Computed values

Within GGA-PBEsol, sphalerite (zinc(II) sulfide) is found to have a Poisson's ratio (Hill average) of 0.308, a longitudinal speed of sound in a polycrystal of 5.474 km/s, a transverse speed of sound in a polycrystal of 2.884 km/s and an elastic Debye temperature of 358.6 K. Measurements on it find a Poisson's ratio of 0.32 (295 K, Voigt-Reuss-Hill average of measured elastic constants), a longitudinal speed of sound of 5.38 km/s (sphalerite, isotropic polycrystalline average), a transverse speed of sound of 2.776 km/s (295 K, Voigt-Reuss-Hill average of measured elastic constants) and a Debye temperature of 315 K (cubic, 300 K). Within WC, t-zirconium oxide is found to have a Poisson's ratio (Hill average) of 0.316, a longitudinal speed of sound in a polycrystal of 7.212 km/s, a transverse speed of sound in a polycrystal of 3.737 km/s and an elastic Debye temperature of 557.4 K. Measurements on ZrO2 (P42/nmc) find a Poisson's ratio of 0.31 (298 K, partially stabilised with 3 mol% Y2O3). Measurements on ZrO2 (phase not stated) find a longitudinal speed of sound of 7020 m/s (ceramic, sample density 5.70 g/cm3) and a transverse speed of sound of 3660 m/s, or 3.66 km/s (ceramic, sample density 5.70 g/cm3). Within r2SCAN+rVV10, magnesiochromite (magnesium chromite) (at a pressure of 5 GPa) is found to have a Poisson's ratio (Hill average) of 0.339, a longitudinal speed of sound in a polycrystal of 8.521 km/s, a transverse speed of sound in a polycrystal of 4.202 km/s and an elastic Debye temperature of 649.4 K. Within GGA-PBE, FeCoAl2 [Fm-3m] is found to have a Poisson's ratio (Hill average) of 0.229, a longitudinal speed of sound in a polycrystal of 7.523 km/s, a transverse speed of sound in a polycrystal of 4.460 km/s and an elastic Debye temperature of 648.0 K. Within GGA-PBE, L12 AuCu3 [Pm-3m] (on the lattice of PdCu3) is found to have a Poisson's ratio (Hill average) of 0.357, a longitudinal speed of sound in a polycrystal of 4.532 km/s, a transverse speed of sound in a polycrystal of 2.139 km/s and an elastic Debye temperature of 305.6 K. Experiment gives unstrained AuCu3 (ordered L1_2, Pm-3m) a Debye temperature of 285 K (calorimetric). potassium hexachlorotungstate(IV) [Fm-3m] was studied in GGA-PBE, where its Poisson's ratio (Hill average) equals 0.298, its longitudinal speed of sound in a polycrystal equals 2.558 km/s, its transverse speed of sound in a polycrystal equals 1.371 km/s and its elastic Debye temperature equals 150.7 K. Within GGA-PBE, Hf3Ge [Pm-3n] is found to have a Poisson's ratio (Hill average) of 0.327, a longitudinal speed of sound in a polycrystal of 3.704 km/s, a transverse speed of sound in a polycrystal of 1.879 km/s and an elastic Debye temperature of 230.3 K. cadmium selenide [Fm-3m] was studied in DFT-LDA, where its Poisson's ratio (Hill average) equals 0.301, its longitudinal speed of sound in a polycrystal equals 4.229 km/s, its transverse speed of sound in a polycrystal equals 2.257 km/s and its elastic Debye temperature equals 268.1 K. In experiments on CdSe (P63mc), the Poisson's ratio is 0.38 (polycrystal, 295 K, from pulse-echo speeds of sound), the longitudinal speed of sound is 3.86 km/s (single crystal, 300 K, piezoelectrically active mode) and the Debye temperature is 181 K. In experiments on CdSe (hexagonal, class 6mm, P63mc), the transverse speed of sound is 1.54 km/s (piezoelectrically stiffened shear mode v4D). Within r²SCAN, cubic tungstic oxide is found to have a Poisson's ratio (Hill average) of 0.272, a longitudinal speed of sound in a polycrystal of 7.909 km/s, a transverse speed of sound in a polycrystal of 4.428 km/s and an elastic Debye temperature of 613.5 K. Experiment gives WO3 (phase not stated) a Debye temperature of 380 K (1 to 55 K, calorimetric, heat capacity). Within PBE+D3(BJ), cubic aluminum arsenide is found to have a Poisson's ratio (Hill average) of 0.265, a Vickers hardness (empirical estimate) of 6.033 GPa, a longitudinal speed of sound in a polycrystal of 5.853 km/s, a transverse speed of sound in a polycrystal of 3.309 km/s and an elastic Debye temperature of 384.2 K. In the lab, AlAs (F-43m) shows a Poisson's ratio of 0.27, a microindentation hardness of 5 GPa (sphalerite, 50 g load), a longitudinal speed of sound of 5.7 km/s (approximate, derived from GaAs/AlAs superlattice line frequencies with elastic model, along growth axis, Raman folded acoustic phonons) and a Debye temperature of 416 K (single crystal). Hf3TiN4 [Pm-3m] was studied in r²SCAN, where its Poisson's ratio (Hill average) equals 0.243, its longitudinal speed of sound in a polycrystal equals 6.654 km/s, its transverse speed of sound in a polycrystal equals 3.876 km/s and its elastic Debye temperature equals 574.1 K. Within optB88-vdW, RhAl3 [Pm-3m] is found to have a Poisson's ratio (Hill average) of 0.365, a longitudinal speed of sound in a polycrystal of 5.932 km/s, a transverse speed of sound in a polycrystal of 2.739 km/s and an elastic Debye temperature of 373.8 K. Within GGA-PBEsol, cubic perovskite CaNbO3 [Pm-3m] is found to have a Poisson's ratio (Hill average) of 0.345, a longitudinal speed of sound in a polycrystal of 7.685 km/s, a transverse speed of sound in a polycrystal of 3.735 km/s and an elastic Debye temperature of 536.8 K. Within GGA-PBE, TiCo2Be [Fm-3m] is found to have a Poisson's ratio (Hill average) of 0.270, a longitudinal speed of sound in a polycrystal of 7.033 km/s, a transverse speed of sound in a polycrystal of 3.948 km/s and an elastic Debye temperature of 590.3 K. Within GGA-PBE, cubic perovskite GeTiO3 is found to have a Poisson's ratio (Hill average) of 0.301, a longitudinal speed of sound in a polycrystal of 7.797 km/s, a transverse speed of sound in a polycrystal of 4.163 km/s and an elastic Debye temperature of 609.8 K. Hf3ZrN4 [Pm-3m] was studied in r²SCAN, where its Poisson's ratio (Hill average) equals 0.252, its longitudinal speed of sound in a polycrystal equals 6.468 km/s, its transverse speed of sound in a polycrystal equals 3.723 km/s and its elastic Debye temperature equals 543.4 K. zinc telluride [F-43m] was studied in GGA-PBE, where its Poisson's ratio (Hill average) equals 0.285, its longitudinal speed of sound in a polycrystal equals 3.706 km/s, its transverse speed of sound in a polycrystal equals 2.032 km/s and its elastic Debye temperature equals 218.4 K. Measurements on it find a Poisson's ratio of 0.3, a longitudinal speed of sound of 3.8 km/s (298 K) and a Debye temperature of 223.2 K (0 K value from elastic constants). Within rigid-ion Morse (force field), cubic BaZrO3 [Pm-3m] (started as P4mm) is found to have a Poisson's ratio (Hill average) of 0.258, a longitudinal speed of sound in a polycrystal of 7.170 km/s, a transverse speed of sound in a polycrystal of 4.096 km/s and an elastic Debye temperature of 552.2 K. As measured, BaZrO3 (Pm-3m) has a Poisson's ratio of 0.237 (polycrystal, 96% dense, 298 K) and a Debye temperature of 544 K (from elastic constants, ultrasonic pulse echo). simple cubic antimony was studied in GGA-PBE, where its Poisson's ratio (Hill average) equals 0.297. As measured, Sb (R-3m) has a Poisson's ratio of 0.33 (293 K). Within GGA-PBE, FeSi-type ruthenium monosilicide [P2_13] is found to have a Poisson's ratio (Hill average) of 0.292, a longitudinal speed of sound in a polycrystal of 6.481 km/s, a transverse speed of sound in a polycrystal of 3.512 km/s and an elastic Debye temperature of 492.3 K. Within DFT-LDA, rock salt gallium(III) nitride is found to have a Poisson's ratio (Hill average) of 0.226, a longitudinal speed of sound in a polycrystal of 7.846 km/s, a transverse speed of sound in a polycrystal of 4.666 km/s and an elastic Debye temperature of 731.8 K. Experiment gives GaN (P63mc) a longitudinal speed of sound of 7.799 km/s (single crystal, average of measured single-crystal elastic constants), a transverse speed of sound of 4.444 km/s (single crystal, average of measured single-crystal elastic constants) and a Debye temperature of 600 K (298 K). Experiment gives GaN (wurtzite, P63mc) a Poisson's ratio of 0.23. antifluorite rubidium telluride [Fm-3m] was studied in r2SCAN+D3(BJ), where its Poisson's ratio (Hill average) equals 0.321, its longitudinal speed of sound in a polycrystal equals 2.513 km/s, its transverse speed of sound in a polycrystal equals 1.290 km/s and its elastic Debye temperature equals 116.1 K. Within GGA-PBE, ZrSiO4 [F-43m] is found to have a Poisson's ratio (Hill average) of 0.408, a longitudinal speed of sound in a polycrystal of 7.783 km/s, a transverse speed of sound in a polycrystal of 3.072 km/s and an elastic Debye temperature of 361.0 K. In experiments on ZrSiO4 (I41/amd), the Debye temperature is 718 K (single crystal, from elastic constants, mean sound speed from measured single-crystal elastic constants). In experiments on ZrSiO4 (zircon, I41/amd), the Poisson's ratio is 0.25 (298 K). In experiments on ZrSiO4 (zircon, metamict), the longitudinal speed of sound is 8.308 km/s (single crystal, 298 K, metamict (radiation-damaged), Hill average from single-crystal elastic constants, ultrasonic pulse) and the transverse speed of sound is 4.479 km/s (single crystal, 298 K, metamict (radiation-damaged), Hill average from single-crystal elastic constants, ultrasonic pulse). fluorite-type strontium chloride was studied in GGA-PBEsol, where its Poisson's ratio (Hill average) equals 0.327, its longitudinal speed of sound in a polycrystal equals 4.288 km/s, its transverse speed of sound in a polycrystal equals 2.173 km/s and its elastic Debye temperature equals 240.3 K. When SrCl2 (Fm-3m) is measured, the Poisson's ratio is 0.328 (fluorite, 300 K, Hill average from single-crystal constants, resonance), the longitudinal speed of sound is 4.152 km/s (fluorite, 300 K, isotropic Hill average from single-crystal constants, pulse ultrasonic elastic constants), the transverse speed of sound is 2.178 km/s (fluorite, 300 K, Hill average from single-crystal constants, resonance) and the Debye temperature is 224 K (fluorite, calorimetric, from low-temperature specific heat). cubic scandium mononitride (using the HfN cell parameters) was studied in GGA-PBEsol, where its Poisson's ratio (Hill average) equals 0.178, its longitudinal speed of sound in a polycrystal equals 9.689 km/s, its transverse speed of sound in a polycrystal equals 6.063 km/s and its elastic Debye temperature equals 882.3 K. When unstrained ScN (Fm-3m) is measured, the Debye temperature is 721 K. potassium bromide [Fm-3m] (using the KI cell parameters) was studied in r²SCAN, where its Poisson's ratio (Hill average) equals 0.105, its longitudinal speed of sound in a polycrystal equals 2.227 km/s, its transverse speed of sound in a polycrystal equals 1.480 km/s and its elastic Debye temperature equals 135.8 K. In experiments on unstrained KBr (NaCl structure, Fm-3m), the longitudinal speed of sound is 3.032 km/s (polycrystal, derived from elastic constants and density, VRH average). In experiments on unstrained KBr (cubic, Fm-3m), the Debye temperature is 174 K. In experiments on unstrained KBr (rock salt, Fm-3m), the Poisson's ratio is 0.276 (single crystal, 300 K, Hill average of single-crystal constants, ultrasonic pulse) and the transverse speed of sound is 1.696 km/s (single crystal, 300 K, Hill average of single-crystal constants, ultrasonic pulse). Within DFT-LDA, tin(IV) sulfide [Fd-3m] is found to have a Poisson's ratio (Hill average) of 0.230, a longitudinal speed of sound in a polycrystal of 4.376 km/s, a transverse speed of sound in a polycrystal of 2.592 km/s and an elastic Debye temperature of 303.6 K. diamond cubic Si [Fd-3m] was studied in GGA-PBEsol, where its Poisson's ratio (Hill average) equals 0.230, its Vickers hardness (empirical estimate) equals 9.304 GPa, its longitudinal speed of sound in a polycrystal equals 8.702 km/s, its transverse speed of sound in a polycrystal equals 5.150 km/s and its elastic Debye temperature equals 624.9 K. In experiments on Si (Fd-3m), the Poisson's ratio is 0.28 (diamond cubic, 300 K, (100) orientation), the Vickers hardness is 1100 kgf/mm², or 10.79 GPa, the longitudinal speed of sound is 8.43 km/s (approximate), the transverse speed of sound is 5.3 km/s (cubic) and the Debye temperature is 647 K. half-Heusler titanium nickel tin was studied in rSCAN, where its Poisson's ratio (Hill average) equals 0.265, its longitudinal speed of sound in a polycrystal equals 5.740 km/s, its transverse speed of sound in a polycrystal equals 3.248 km/s and its elastic Debye temperature equals 417.5 K. Experimentally, it has a Poisson's ratio of 0.271 (half-Heusler, polycrystal, hot-pressed) and a Debye temperature of 417 K (calorimetric, low-temperature specific heat). Sc4CN3 [Pm-3m] was studied in DFT-LDA, where its Poisson's ratio (Hill average) equals 0.213, its longitudinal speed of sound in a polycrystal equals 9.649 km/s, its transverse speed of sound in a polycrystal equals 5.824 km/s and its elastic Debye temperature equals 857.5 K. Within PBE+D3, cubic boron arsenide is found to have a Poisson's ratio (Hill average) of 0.141, a Vickers hardness (empirical estimate) of 19.23 GPa, a longitudinal speed of sound in a polycrystal of 7.666 km/s, a transverse speed of sound in a polycrystal of 4.957 km/s and an elastic Debye temperature of 676.2 K. When it is measured, the Poisson's ratio is 0.22 (cubic), the microindentation hardness is 19 GPa (sphalerite, approximate value) and the Debye temperature is 800 K (zincblende). Within r²SCAN, B1 rubidium fluoride is found to have a Poisson's ratio (Hill average) of 0.299, a longitudinal speed of sound in a polycrystal of 3.595 km/s, a transverse speed of sound in a polycrystal of 1.924 km/s and an elastic Debye temperature of 227.1 K. Experimentally, it has a Poisson's ratio of 0.299 (rock salt, 295 K, Hill average of single-crystal constants, ultrasonic pulse), a longitudinal speed of sound of 3.42 km/s (rock salt, polycrystal), a transverse speed of sound of 1.82 km/s (rock salt, polycrystal) and a Debye temperature of 228 K.